Calculated properties

## ZnHgCd2S4 (R3m), +2% uniaxial strain parallel to [1-100]
Stillinger-Weber (force field) results
remark: without LO-TO splitting
highest Γ-point phonon frequency: 439 cm^-1

## Al2Ir (Immm)
GGA-PBEsol results
remark: without LO-TO splitting
highest Γ-point phonon frequency: 445 cm^-1

## PdRb2F3Cl (Amm2)
r²SCAN results
remark: without LO-TO splitting
highest Γ-point phonon frequency: 507 cm^-1

## Pb3PtLa (I4mm)
r²SCAN results
remark: without LO-TO splitting
highest Γ-point phonon frequency: 157 cm^-1

## CrMn2Ni (P4/mmm)
optPBE-vdW results
remark: doubtful; without LO-TO splitting
highest Γ-point phonon frequency: 277 cm^-1

## Ta4Ti4Se3S (I4mm)
rVV10 results
remark: without LO-TO splitting
highest Γ-point phonon frequency: 312 cm^-1

## ZnHg2Cd2Se5 (Cm), (001) in-plane biaxial strain of -1.5%
r²SCAN results
remark: without LO-TO splitting
highest Γ-point phonon frequency: 209 cm^-1

## Ag4MgCa (F-43m)
MACE-MPA-0 (machine-learned potential) results
remark: without LO-TO splitting
highest Γ-point phonon frequency: 192 cm^-1

## AlCd2AgTe4 (I-42m), at 4.5 GPa
r²SCAN results
remark: without LO-TO splitting
highest Γ-point phonon frequency: 334 cm^-1

## Pt2Sn2S7Te (Cm), [001], [010] shear strain component = +3.6%
r²SCAN results
remark: without LO-TO splitting
highest Γ-point phonon frequency: 337 cm^-1

## CaCsAt3 (P6_3/mmc)
r2SCAN+D3(BJ)-ATM results
remark: without LO-TO splitting
highest Γ-point phonon frequency: 230 cm^-1

## HgZn4SeTe4 (Cm), +1.5% biaxial strain in the (001) plane
HSE results
remark: without LO-TO splitting
highest Γ-point phonon frequency: 201 cm^-1

## MgSc2SiN4 (I-42m)
r²SCAN results
remark: without LO-TO splitting
highest Γ-point phonon frequency: 773 cm^-1

## Li2AlIrO4 (P2/m), -2% biaxial strain in the (100) plane
GGA-PBEsol results
remark: without LO-TO splitting
highest Γ-point phonon frequency: 625 cm^-1

## HfLi2P2 (P-3m1)
PET-MAD-S 1.6 (machine-learned potential) results
remark: without LO-TO splitting
highest Γ-point phonon frequency: 428 cm^-1

## BeHg4S4Te (Imm2)
GGA-PBEsol results
remark: without LO-TO splitting
highest Γ-point phonon frequency: 457 cm^-1

## Cd3Hg3Se2Te4 (Cm), +2.4% uniaxial strain along [010]
Stillinger-Weber (force field) results
remark: without LO-TO splitting
highest Γ-point phonon frequency: 233 cm^-1

## AlLaSi (I4_1md)
r²SCAN results
remark: without LO-TO splitting
highest Γ-point phonon frequency: 417 cm^-1
experiment: highest zone-centre phonon = 422 cm⁻¹ (body-centered tetragonal, LaPtGe-type, single crystal, 300 K, polarized Raman spectroscopy)

## AgBC4N4 (P-43m)
r²SCAN results
remark: without LO-TO splitting
highest Γ-point phonon frequency: 2349 cm^-1

## MgLaCu2 (Fm-3m)
HISS results
remark: without LO-TO splitting
highest Γ-point phonon frequency: 196 cm^-1

## TlZr2 (I4/mmm)
HISS results
remark: without LO-TO splitting
highest Γ-point phonon frequency: 225 cm^-1

## ZrRhBi (F-43m)
r²SCAN results
remark: without LO-TO splitting
highest Γ-point phonon frequency: 192 cm^-1

## Cd2ZnS3 (Cmc2_1)
r2SCAN+D3(BJ) results
remark: without LO-TO splitting
highest Γ-point phonon frequency: 323 cm^-1

## WPd4 (I4/m)
HSE results
remark: without LO-TO splitting
highest Γ-point phonon frequency: 228 cm^-1

## Al5PAs2Sb2 (Imm2)
GGA-PBEsol results
remark: without LO-TO splitting
highest Γ-point phonon frequency: 414 cm^-1

## AgTeF6 (Fm-3m), (111) in-plane biaxial strain of +2.4%
GGA-PBEsol results
remark: without LO-TO splitting
highest Γ-point phonon frequency: 453 cm^-1

## Ni3Si (Pm-3m)
PET-OMAD-S (machine-learned potential) results
remark: without LO-TO splitting
highest Γ-point phonon frequency: 339 cm^-1

## Li2HOCl (P4mm)
rVV10 results
remark: without LO-TO splitting
highest Γ-point phonon frequency: 3644 cm^-1

## Y2VAu3 (R-3m)
PET-OMat-S (machine-learned potential) results
remark: without LO-TO splitting
highest Γ-point phonon frequency: 228 cm^-1

## Cd2Sc2O5 (R3m)
MACE-MPA-0 (machine-learned potential) results
remark: without LO-TO splitting
highest Γ-point phonon frequency: 555 cm^-1

## TeSe2 (C2/m), +1% uniaxial strain parallel to [001]
optB88-vdW results
remark: without LO-TO splitting
highest Γ-point phonon frequency: 175 cm^-1

## In4N3As (P3m1), -3.6% uniaxial strain parallel to [0001]
SOGGA results
remark: doubtful: the k-mesh, or the interpolation on it, may be too coarse; without LO-TO splitting
highest Γ-point phonon frequency: 536 cm^-1